Calculated properties

* Ge5SiN8 (Pm): vdW-DF-C09 calculated smallest direct gap 2.249 eV
* TiPtGe (F-43m), keeping the HfPtGe lattice: HSEsol calculated smallest direct gap 2.323 eV
* InAlP2 (P-4m2), ε_[001] = -1%, uniaxial: B3PW91 calculated smallest direct gap 2.951 eV [experiment: Al0.5In0.5P (alloy, F-43m): smallest direct gap 2.69 eV (film, 5 K)]
* Au2S3 (Fdd2): HSE06@PBE (remark: doubtful: the step to a band edge, which was taken from another method's bands, may not hold here) calculated smallest direct gap 0.892 eV
* MgZnO2 (P4/mmm): PBE0@PBE calculated smallest direct gap 5.256 eV [experiment: MgZnO2 (alloy, P63mc): band gap 4.5 eV (film)]
* antimony trisulfide (Sb2S3) (Pnma): PBE+D3(BJ) calculated smallest direct gap 1.220 eV [experiment: smallest direct gap 1.72 eV (single crystal, optical absorption)]
* MgSnTa2O8 (Amm2), keeping the MgSnV2O8 lattice: PBE calculated smallest direct gap 1.827 eV
* SnS2 (I-42d), +3.6% shear strain between [001] and [110]: revPBE calculated smallest direct gap 1.780 eV [experiment: unstrained SnS2 (CdI2 type (C6), P-3m1): smallest direct gap 2.88 eV (direct transition, optical absorption)]
* In4Al2P5As (Pmm2), keeping the Ga4Al2P5As lattice: HSE06 calculated smallest direct gap 2.142 eV
* PbGe2Te3 (Immm): vdW-DF-cx calculated smallest direct gap 0.547 eV
* H2PbMoO6 (R-3), on the lattice of H2SnMoO6: HSE06@PBE calculated smallest direct gap 2.617 eV
* WMoS4, freestanding sheet, uniaxial strain of -0.75% in the sheet plane, transverse to the shortest primitive vector: HSE06@PBE calculated smallest direct gap 2.410 eV
* Ge3SiO8 (R-3), under biaxial strain of +2.4% in the (0001) plane: GW (G0W0 from PBE) calculated smallest direct gap 2.669 eV
* Cd2Zn2S3Se (P3m1), uniaxially strained by +3.6% along [1-100], zero transverse strain: PBEsol calculated smallest direct gap 0.561 eV
* GeSi3 (R3m): PBEsol calculated smallest direct gap 1.081 eV
* Al2AsSb (F-43m): r2SCAN calculated smallest direct gap 0.950 eV
* CuBiO2 (Immm), under biaxial strain of -1.5% in the (010) plane: LAK calculated smallest direct gap 1.043 eV
* Mg5Cd3S8 (P222): TPSS calculated smallest direct gap 2.624 eV
* 2H-copper gallium oxide (P63/mmc): GW (G0W0 from PBE) calculated smallest direct gap 2.725 eV [experiment: CuGaO2 (Pna21): band gap 1.47 eV (powder, diffuse reflectance absorption edge)]
* potassium hexafluorosilicate (K2SiF6) (Fm-3m), under biaxial strain of +1% in the (111) plane: GW (G0W0 from PBE) calculated smallest direct gap 12.35 eV [experiment: unstrained K2SiF6 (Fm-3m): optical gap 9.6 eV (powder, 7.3 K, exciton peak in synchrotron VUV luminescence excitation spectrum)]
* zinc metasilicate (ZnSiO3) (Cm), under biaxial strain of +1% in the (001) plane: PBE+D4 calculated smallest direct gap 1.105 eV
* gamma-Si3N4 (Fd-3m), +1.6% biaxial strain in the (110) plane, other dimensions held: PBEsol calculated smallest direct gap 3.006 eV [experiment: unstrained Si3N4 (c (cubic), Fd-3m): band gap 4.8 eV]
* CaSrTi2O6 (Amm2): TPSS calculated smallest direct gap 2.568 eV
* BaCaZr2O6 (Amm2): LDA calculated smallest direct gap 3.602 eV